## Y2CuO2Br3 in Pm
r2SCAN+rVV10 results
formation energy: -2.5 eV/atom

## orthorhombic cesium lead bromide, point defect Se_Br
r2SCAN+rVV10, against HSE06's band edges results
defect's acceptor level, above the valence-band top: 0.84 eV
defect's deepest level, from the nearer band edge: 0.84 eV

## PdPtCu in I4mm
r2SCAN results
volume: 14 Å³/atom

## HfSnO4 in Cmmm
r2SCAN results
magnetic moment: 0.0 μB/atom

## Ag2MgF4 in I4/mmm, gap: HSE06, wavelength: 589, thickness: 500
HSE06 (with PBE's spin-orbit coupling added) results
calculated excess of the least direct gap over the band gap with spin-orbit coupling: 0.27 eV

## Sc2SnC(11-20) surface in P63/mmc
r2SCAN results
work function: 2.9 eV

## C impurity in Al27Ga3In6N36
HSE06 multiphonon capture (equal parabolas, linear coupling) plus radiative capture results
log10 of the hole capture coefficient: -9.92 cm³/s

## ScPdAu2 in I4/mmm
r2SCAN results
formation energy: -0.8 eV/atom

## tetragonal copper(I) iodide
r2SCAN+D4 results
volume: 27 Å³/atom
experiment: CuI (F-43m): volume 29.08 Å³/atom (diffraction)

## (H3O)Cl in R3m
HSE06 results
calculated band gap: 6.8 eV

## WC (tungsten carbide) in Fm-3m
r2SCAN+rVV10 results
formation energy: 0.3 eV/atom
experiment: WC (hexagonal, P-6m2): formation enthalpy -38.1 kJ/mol (298 K, error above 10%)

## +1% strained Pt3Sn/Ru/Pt(111) surface at 150 °C
RPBE harmonic vibrations results
C-O stretch of atop CO: 2050 cm⁻¹

## pyrochlore lanthanum cerate
HSE06 results
calculated least direct gap: 4.01 eV

## LaYAl2O6 in P21/c
r2SCAN results
volume: 11 Å³/atom

## LaFeGe3 in I4mm
r2SCAN results
magnetic moment: 0.2 μB/atom

## H2N–Si–S–Si(O)–OCH3 dimers at +1% strain
Quantum ESPRESSO (PBE, equivalent core) results
O 1s shift: 0.33 eV
Si 2p shift of the left atom: 1.06 eV

## BaGa(010) surface in Cmcm
r2SCAN+rVV10 results
work function: 2.2 eV

## Ti5Nb2C2N6 in P4/mmm
a learned potential, which relaxed it where DFT didn't results
volume, as a learned potential alone relaxes it: 10.34 Å³ per atom
formation energy, as a learned potential alone relaxes it: -1.265 eV per atom
energy above rivals, as a learned potential alone relaxes it: 195 meV per atom

## BaPtSi(110) surface in P213
r2SCAN results
surface energy: 0.9 J/m2

## Ba3AuH5 in P63/mmc
r2SCAN results
magnetic moment: 0.0 μB/atom

## 4H polytype of SiC containing 10^19.6 Al atoms/cm³ and 10^17.2 Sn atoms/cm³ as dopants after growth at 1950 °C in a 10^−1 bar hydrogen ambient with anion share 0.5
VASP (PBEsol with hybrid band edges) results
remark: hydrogen from H2 or its compound with the anion, whichever gives it the lower chemical potential; in holes, at the solubility limit
log10 of the doping limit per cm³: 17.21

## SrRhGa in I4/mmm
r2SCAN+rVV10 results
formation energy: -0.6 eV/atom

## Cs2Li3TlO4 in Ibam
r2SCAN results
density: 5.59 g/cm³
energy above competing phases: 34 meV/atom
cohesive energy: 3.46 eV/atom

## Cu8Sn2S9 in P1
PBEsol results
magnetic moment: 0.0 μB/atom

## SmY2Pd2 in R-3, point defect H_i
r2SCAN results
remark: 4f moments left out
binding energy of one added H atom: 1.09 eV
volume that one added H atom takes up: -0.2 Å³
change of the cell's net moment with one H atom added: 0.00 μB

## TlAsSe2 in P21
r2SCAN results
volume: 30 Å³/atom
experiment: TlAsSe2 (P21/c): volume 27.29 Å³/atom (293 K, diffraction)

## Si6P2S in Pmma
r2SCAN results
density: 2.08 g/cm³
energy above competing phases: 64 meV/atom
cohesive energy: 4.34 eV/atom

## ZrMoRu2P2 in P21/m
r2SCAN results
remark: the magnetic order is undecided
magnetic moment: 0.1 μB/atom

## Cs3Sc2I9 in P63/mmc
r2SCAN+rVV10 results
magnetic moment: 0.0 μB/atom

## GdZnPO in R-3m
HSE06 results
calculated band gap: 2.1 eV

## germanium-doped BP containing 40 mol% BAs, with a dopant concentration of 10^16.8 cm⁻³, after growth in 10^−3 bar of hydrogen at 900 °C and anion share 0 followed by annealing at 575 °C
VASP (PBEsol with hybrid band edges) results
remark: in holes, at the solubility limit
log10 of the doping limit per cm³: 17.41

## beryllium-doped GaAs containing 20 mol% GaP, with a dopant concentration of 10^19 cm⁻³, after growth in 10^−1 bar of hydrogen at 900 °C and anion share 0.57 followed by annealing at 550 °C
HSE (33% exact exchange) defect energies in mass action results
log10 of the holes per cm³: 18.97